When Ti2AlN MAX phase (+1.6% [0001] uniaxial strain) is calculated with DFT (LDA), the mean density of states in a window of roughly ±0.2 eV centred on EF is 0.472 states/eV per atom.

When AlAsS2 [P2/c] (pressure: 6 GPa) is calculated with hybrid DFT (HSE06), the mean density of states in a window of roughly ±0.2 eV centred on EF is 0.111 states/eV per atom.

We ran hybrid DFT (HSE06) on Ce4Pt3GeIn2 [Amm2] (remark: doubtful: the average over energy may be far from the value at the Fermi level itself, and can even change the other way) and found that its mean density of states in a window of roughly ±0.2 eV centred on EF is 0.616 states/eV per atom.

When Ba2SnTe5 [Cm] is calculated with AM05, the mean density of states in a window of roughly ±0.2 eV centred on EF is 0.081 states/eV per atom.

When MoCo5 [Cmmm] ((100) biaxial strain, ε = +3%) is calculated with BEEF-vdW, the mean density of states in a window of roughly ±0.2 eV centred on EF is 1.189 states/eV per atom, the spin polarisation near the Fermi level is -49.27 % and the highest spin moment of any atom is 1.430 Bohr magnetons.

We ran OFR2 on Ba2YZrO6 [C2/m] and found that its mean density of states in a window of roughly ±0.2 eV centred on EF is 1.033 states/eV per atom.

When VAu3 [Pm-3m] is calculated with PBEsol+SOC, the mean density of states in a window of roughly ±0.2 eV centred on EF is 0.923 states/eV per atom, the highest spin moment of any atom is 2.459 Bohr magnetons and the magnitude of the largest atomic orbital magnetic moment is 0.051 Bohr magnetons.

We ran DFT (r2SCAN) on MnCu2Pt2Pd4 [Imm2] and found that its mean density of states in a window of roughly ±0.2 eV centred on EF is 0.599 states/eV per atom, its spin polarisation near the Fermi level is 3.61 % and its highest spin moment of any atom is 3.899 Bohr magnetons.

When TiCo2Zn3 [Cmmm] (in the MnCo2Zn3 lattice) is calculated with DFT-PBEsol, the mean density of states in a window of roughly ±0.2 eV centred on EF is 0.810 states/eV per atom.

We ran hybrid DFT (HSE06) on CoZn3 [I4/mmm] and found that its mean density of states in a window of roughly ±0.2 eV centred on EF is 0.347 states/eV per atom and its mean Fermi velocity ⟨vF⟩ is 5.993 10⁵ m/s.

When TiCo4Ni [F-43m] is calculated with revTPSS (remark: doubtful), the mean density of states in a window of roughly ±0.2 eV centred on EF is 1.382 states/eV per atom, the spin polarisation near the Fermi level is -74.15 % and the highest spin moment of any atom is 1.474 Bohr magnetons.

We ran vdW-DF3-opt1 on Ba2TaO4 [I4/mmm] and found that its mean density of states in a window of roughly ±0.2 eV centred on EF is 0.296 states/eV per atom.

When Au2Ag2Ga [P4/mbm] is calculated with TASK, the mean density of states in a window of roughly ±0.2 eV centred on EF is 0.277 states/eV per atom.

We ran MS1 on MoPb2S4Se2 [P-3m1] (remark: doubtful) and found that its mean density of states in a window of roughly ±0.2 eV centred on EF is 0.487 states/eV per atom.

We ran hybrid DFT (HSE06) on Ba2CoAgN [P4/mmm] and found that its mean density of states in a window of roughly ±0.2 eV centred on EF is 0.326 states/eV per atom.

We ran DFT-PBEsol on SiC [P-4m2] and found that its mean density of states in a window of roughly ±0.2 eV centred on EF is 0.236 states/eV per atom.

When Sc2IrCoGa4 [Amm2] ((001) biaxial strain, ε = -1%) is calculated with DFT-PBEsol, the mean density of states in a window of roughly ±0.2 eV centred on EF is 0.703 states/eV per atom, the strain-induced change in total energy is 2.415 meV per atom and the half-trace of the in-plane stress tensor (compression negative) is -2.225 GPa.

When C15 TiCr2 is calculated with MGGAC (remark: doubtful: the k-mesh, or the interpolation on it, may be too coarse), the mean density of states in a window of roughly ±0.2 eV centred on EF is 0.477 states/eV per atom.

We ran hybrid DFT (HSE06) on Ti2TaAl3 [Cmmm] and found that its mean density of states in a window of roughly ±0.2 eV centred on EF is 0.451 states/eV per atom.

We ran r2SCAN+rVV10 on SrNiCuSi [P63mc] (+1.6% uniaxial strain along [11-20]) and found that its mean density of states in a window of roughly ±0.2 eV centred on EF is 0.419 states/eV per atom.

When Ta3PdAu2 [P4/mmm] is calculated with DFT (r2SCAN), the mean density of states in a window of roughly ±0.2 eV centred on EF is 0.614 states/eV per atom.

We ran DFT-PBEsol on LaTiAl2O6 [P-3m1] and found that its mean density of states in a window of roughly ±0.2 eV centred on EF is 0.441 states/eV per atom, its spin polarisation near the Fermi level is 84.14 % and its highest spin moment of any atom is 0.871 Bohr magnetons.

We ran hybrid DFT (HSE06) on VNi2Al [P4/mmm] and found that its mean density of states in a window of roughly ±0.2 eV centred on EF is 0.622 states/eV per atom and its mean Fermi velocity ⟨vF⟩ is 4.209 10⁵ m/s.

We ran SOGGA on SrAg3 [P6_3/mmc] (remark: doubtful) and found that its mean density of states in a window of roughly ±0.2 eV centred on EF is 0.330 states/eV per atom.

When Tm3PbC [Pm-3m] is calculated with PBEsol+SOC, the mean density of states in a window of roughly ±0.2 eV centred on EF is 4.798 states/eV per atom, the highest spin moment of any atom is 1.299 Bohr magnetons and the magnitude of the largest atomic orbital magnetic moment is 2.304 Bohr magnetons.

Measurements on unstrained UGe2 (orthorhombic, Cmmm) find an ordered moment of 1.5 μB (single crystal, for U). When UGe2 [Cmmm] (+4.5% biaxial strain in (100), no Poisson relaxation) is calculated with DFT-PBEsol, the mean density of states in a window of roughly ±0.2 eV centred on EF is 1.845 states/eV per atom, the spin polarisation near the Fermi level is 64.91 %, the highest spin moment of any atom is 1.643 Bohr magnetons, the strain-induced change in total energy is 46.00 meV per atom and the half-trace of the in-plane stress tensor (compression negative) is 7.645 GPa.

Experimentally, unstrained Fe3Pt (Pm-3m) has an ordered moment of 2.7 μB (for Fe). We ran LAK on L12 Fe3Pt [Pm-3m] (-0.5% biaxial strain in the (111) plane) and found that its mean density of states in a window of roughly ±0.2 eV centred on EF is 0.852 states/eV per atom, its mean Fermi velocity ⟨vF⟩ is 3.097 10⁵ m/s, its spin polarisation near the Fermi level is -79.12 % and its highest spin moment of any atom is 3.145 Bohr magnetons.

We ran DFT-PBEsol on PtS [Fm-3m] and found that its mean density of states in a window of roughly ±0.2 eV centred on EF is 0.470 states/eV per atom, its mean Fermi velocity ⟨vF⟩ is 10.74 10⁵ m/s and its energy per atom referenced to the P42/mmc structure is 411.6 meV per atom.

We ran sX-LDA on Mg2TaSe3 [P-3m1] and found that its mean density of states in a window of roughly ±0.2 eV centred on EF is 0.331 states/eV per atom.

When Zr2S [P6_3/mmc] is calculated with WC, the mean density of states in a window of roughly ±0.2 eV centred on EF is 0.445 states/eV per atom.

When Y3ScGeBiTe2 [Pm] is calculated with WC, the mean density of states in a window of roughly ±0.2 eV centred on EF is 0.324 states/eV per atom.

When VPt7Ge2 [I4/mmm] is calculated with DFT (r2SCAN), the mean density of states in a window of roughly ±0.2 eV centred on EF is 0.525 states/eV per atom, the spin polarisation near the Fermi level is 36.90 % and the highest spin moment of any atom is 1.644 Bohr magnetons.